DFT results

AM05 predicts that AgBi2O3F in P21/m has a computed widest band gap in the vicinity of the Fermi level of 1.562 eV and a computed ε(lowest unoccupied) − ε(highest occupied) of 1.562 eV.
LAK predicts that La2Pt4Al3Sn in P-4m2, #115 (remark: doubtful: it includes the strain energy of another functional's geometry) has an E_form of -1.15 eV per atom.
HSE06 predicts that O_i (q = 0) in B-tantala (28-atom host supercell, Ta-rich regime) (remark: doubtful: it includes the strain energy of another functional's geometry) has an energy of formation of 6.19 eV.
r2SCAN+SOC predicts that a (10-10)-oriented surface of Mg3Y3AuCu2 in P-62m, #189 (film thickness 12.8 Å) has a mean density of states in a window of roughly ±0.2 eV centred on EF of 0.855 states/eV per atom.
LDA gives a sheet of PoBiBr in P3m1 (2 layers) (remark: doubtful) an IP of 4.75 eV.
r2SCAN gives Rh_W in D019 WIr3 (substitution level 1/6) a ΔE_sub of 1.77 eV.
PBEsol gives Ga_Co in WMoRu5Co in Amm2, #38 (substitution level 1/4) a ΔE_sub of -0.33 eV.
r2SCAN predicts that TaMn5 in Cmmm, #65 (remark: doubtful) has an average volume per atom of 13.2 Å^3/atom.
r2SCAN gives TiRh2Co in C2/m, #12 a computed VBM–CBM gap of 0.00 eV.
r2SCAN+SOC gives the (010) surface of Ca2PtP in Amm2 (6.4 Å film) a vacuum work function of 3.54 eV.
r2SCAN gives Ag2Al2Se3S in C2, #5 a conduction-band effective mass of 0.19 m₀.
PBEsol predicts that USiSe in I4/mmm, #139 has a mean density of states in a window of roughly ±0.2 eV centred on EF of 1.591 states/eV per atom, a spin polarisation of the electronic states near the Fermi level of 65.90 % and a highest spin magnetic moment among all atomic sites of 1.381 Bohr magnetons.
HSE06 predicts that SrPb2Te2Se in C2/m, #12 has a ΔH_mix relative to SrPb2Te3 (P-3m1) and SrPb2Se3 (P-3m1) of 6.463 meV atom⁻¹.
PBEsol predicts that Zr6Ga2P in P-62m has a Debye temperature derived from elastic moduli of 381.2 K.
r2SCAN gives Zn substituting for Pt in LaPtAl in Pnma (1 in 8) a mean density of states in a window of roughly ±0.4 eV centred on EF of 0.568 states/eV per atom.
PBEsol predicts that a neutral O vacancy (next to 1 Fe and 3 Ti) in FeTi2O5 in P-1 (32-atom cell, from the pure elements) (remark: doubtful) has an energy of formation of 4.81 eV.
LDA predicts that Ba2SnTiO6 in Fm-3m has an average volume per atom of 12.9 Å^3/atom.
r2SCAN gives In_Sn (site 4 of 6) in Pd6NiAu2Sn6 in P3m1, #156 (substitution level 1/18) a unit-cell parameter a of 4.428 Å, a c-axis length of 16.67 Å, an average of the 6 shortest interatomic distances from the doping site of 2.730 Å and a volume change per atom of -0.202 %.
HSE06 gives a neutral Ga vacancy in ScNi4Ga in F-43m (24-atom cell, from the pure elements) (remark: doubtful: it includes the strain energy of another functional's geometry) an energy of formation of 2.36 eV.
r2SCAN+D3(BJ) gives Hf_Bi (site 2 of 2) in Bi2O2ClBr in P4mm, #99 (substitution level 1/8) (remark: doubtful) a ΔE_sub of -3.46 eV.
r2SCAN gives the (100) surface of NaSr3Sb2H in Immm (4.7 Å film) a conduction band minimum below the vacuum level of 1.36 eV.
PET-OMat-S (machine-learned potential) gives Au3Zn in Pm-3m, #221 an average volume per atom of 17.2 Å^3/atom. Experimentally, Au3Zn (Cmce) has a volume of 16.26 Å³/atom (diffraction).
vdW-DF-cx gives a neutral S vacancy (site 3 of 3) in W3MoS3Te5 in P1 (24-atom cell) a computed ε(lowest unoccupied) − ε(highest occupied) of 0.132 eV.
PBEsol gives Va_Sc (q = 0) in Y2ScAu2 in P4/mbm, #127 (30-atom supercell, elemental reference states) an energy of formation of 1.31 eV.